DFT results

1. Ba2LaSbO6 (Fm-3m): PBEsol (remark: doubtful: it includes the strain energy of another functional's geometry) formation energy -2.73 eV atom⁻¹
2. Al<sub>2</sub>GaLaSb<sub>4</sub> (Cm, monoclinic): PET-MAD-S 1.6 (machine-learned potential) formation energy -0.36 eV atom⁻¹
3. AsTaO<sub>4</sub> (Cmcm, orthorhombic): WC (remark: doubtful: it includes the strain energy of another functional's geometry) formation energy -2.04 eV atom⁻¹
4. FeLiH<sub>4</sub> (Cmmm, orthorhombic): LDA (remark: doubtful: it includes the strain energy of another functional's geometry) formation energy -0.08 eV atom⁻¹
5. CeNa<sub>2</sub>Te<sub>2</sub>F (Cmmm, orthorhombic): SevenNet-0 (machine-learned potential) formation energy -1.65 eV atom⁻¹
6. NbMoAl10 (R-3): MS2 (remark: doubtful: it includes the strain energy of another functional's geometry) formation energy -0.25 eV atom⁻¹
7. Li2S (Pn-3m): PBEsol formation energy -1.00 eV atom⁻¹; vs observed: Li2S (Fm-3m): formation enthalpy = -440 kJ/mol (298 K, thermochemical tables)
8. ordered Hf<sub>0.5</sub>Zr<sub>0.5</sub>GeO<sub>4</sub> (Pmm2, orthorhombic): PBEsol formation energy -2.30 eV atom⁻¹
9. CuPt-ordered InP<sub>0.5</sub>As<sub>0.5</sub>: PBEsol formation energy -0.19 eV atom⁻¹
10. Sr3Nb2SnO9 (P4/mmm): PBE formation energy -2.62 eV atom⁻¹
11. CuAgZr<sub>2</sub>Si<sub>4</sub> (P-4m2, tetragonal): PBEsol formation energy -0.52 eV atom⁻¹
12. Ag3Bi (Pm-3m): SevenNet-l3i5 (machine-learned potential) formation energy 0.07 eV atom⁻¹